DFT results

TaBe3 in R-3m, no spin by r2SCAN → V/N 10.4 Å^3/atom
2H-copper scandium oxide by PBEsol → V/N 12.5 Å^3/atom; vs experiment: volume = 12.78 Å³/atom (11 K, diffraction)
BeHgGe$_2$P$_4$ in I$\bar{4}$, tetragonal by r2SCAN → V/N 19.8 Å^3/atom
BaScO$_3$ in Pm$\bar{3}$m, cubic by r2SCAN → V/N 14.6 Å^3/atom
BaCu9Sn4 in I4/mcm by r2SCAN → V/N 16.8 Å^3/atom
TaGa$_2$ in P6$_2$22, hexagonal by r2SCAN → V/N 16.5 Å^3/atom
La$_4$ThTi$_2$O$_{12}$ in C2/m, monoclinic, treated as non-magnetic by r2SCAN → V/N 14.9 Å^3/atom
Cs$_2$Ag$_2$TiTe$_4$ in C222, orthorhombic by r2SCAN+rVV10 → V/N 35.2 Å^3/atom
Bi$_3$TeS$_6$ in P2$_1$/m, monoclinic by r2SCAN+rVV10 → V/N 25.9 Å^3/atom
Y$_3$HfN$_4$ in R$\bar{3}$m, rhombohedral by r2SCAN → V/N 13.7 Å^3/atom
L21 Cu$_2$HfAl by r2SCAN → V/N 14.6 Å^3/atom
CaYIn$_6$ in P4/mmm, tetragonal by r2SCAN → V/N 25.0 Å^3/atom
TiSi15S32 in I-4 by B3LYP → V/N 24.3 Å^3/atom
Dy$_2$O$_2$(SO$_4$) (dysprosium oxysulfate) in C2/c, monoclinic by r2SCAN+rVV10 → V/N 11.5 Å^3/atom
RhInSb in F-43m by r2SCAN → V/N 21.3 Å^3/atom
Sc$_3$CuGa$_2$ in P$\bar{3}$m1, trigonal by r2SCAN → V/N 18.1 Å^3/atom